DFT results

Within PET-OMAD-S (machine-learned potential), calcium zirconate (CaZrO₃) (space group R3c) is found to have a volume per atom of 13.0 Å³/atom. As measured, CaZrO3 (Pm-3m) has a volume of 12.99 Å³/atom (diffraction). calcium carbonate (CaCO₃) (space group Imm2) was studied in SevenNet-0 (machine-learned potential), where its E_f equals -2.27 eV atom⁻¹. In experiments on CaCO3 (R-3c), the formation enthalpy is -1207.6 kJ/mol (298 K). PbLi₂GeS₄ (space group I4̄2m) (-1.2% uniaxial strain along [001]) was studied in PBEsol, where its volume per atom equals 20.2 Å³/atom. Rh₂Ta (space group P6₃/mmc) was studied in r2SCAN+SOC, where its E_f equals -0.55 eV atom⁻¹.